We ran r²SCAN on Cd2Sn3O8 (C2/m) and found that its hole effective mass along the b axis is 1.4 m_0 and its effective mass of holes at 2° to the a-axis is 2.2 m_0.
We ran r²SCAN+U+rVV10 on RbTlV2Cl8 (R-3) and found that its valence-band hole effective mass within the ab plane is 4.1 m_0 and its m_h* (∥ c) is 14 m_0.
We ran r²SCAN on AgSn4(PO4)6 (P-1) and found that its hole effective mass m_h* at 23° from the b* axis is 3.9 m_0, its hole mass along an axis tilted 4° from [10−1] is 6.6 m_0 and its hole mass along an axis tilted 23° from [1−11] is 27 m_0.
We ran r²SCAN+rVV10 on C11H9N5S (P-1) and found that its effective mass of holes at 6° to the b-axis is 4.4 m_0 and its hole effective mass m_h* at 12° from the (100) normal is 50 m_0.
We ran r²SCAN on CsRbGeO3 (C2/m) and found that its hole mass along an axis tilted 6° from [10−1] is 9.2 m_0, its hole mass along an axis tilted 17° from [101] is 14 m_0 and its hole effective mass along the b axis is 31 m_0.
We ran r²SCAN+rVV10 on LiHF (Fmmm) and found that its hole effective mass along the b axis is 1.6 m_0 and its hole effective mass along the a axis is 1.6 m_0.
We ran r²SCAN on 18R-ZnS (R3m) and found that its valence-band hole effective mass within the ab plane is 0.98 m_0 and its m_h* (∥ c) is 1.3 m_0. As measured, ZnS (P63mc) has a hole mass of 1.4 m_e (along c, top). As measured, ZnS (wurtzite, P63mc) has a hole mass of 0.51 m_e (in the basal plane).
We ran r²SCAN+rVV10 on CuCr2O7·2H2O (P21/c) and found that its hole effective mass m_h* at 16° from the (100) normal is 12 m_0 and its hole effective mass along the b axis is 15 m_0.
We ran r²SCAN on LuCm(PO4)2 (I-4m2) and found that its valence-band hole effective mass within the ab plane is 22 m_0 and its m_h* (∥ c) is 4.2 m_0.
We ran r²SCAN on γ-BaAlF5 (P21) and found that its effective mass of holes at 6° to the a-axis is 6.8 m_0 and its hole effective mass along the b axis is 21 m_0.
When BaAuF4 (I4/mcm) is calculated with r²SCAN, the valence-band hole effective mass within the ab plane is 16 m_0.
We ran r²SCAN+rVV10 on TbUSe4 (C2/m) and found that its hole effective mass at 5 degrees from the crystallographic c direction is 0.54 m_0, its hole effective mass along the b axis is 1.8 m_0 and its hole effective mass m_h* at 5° from the (100) normal is 2.9 m_0.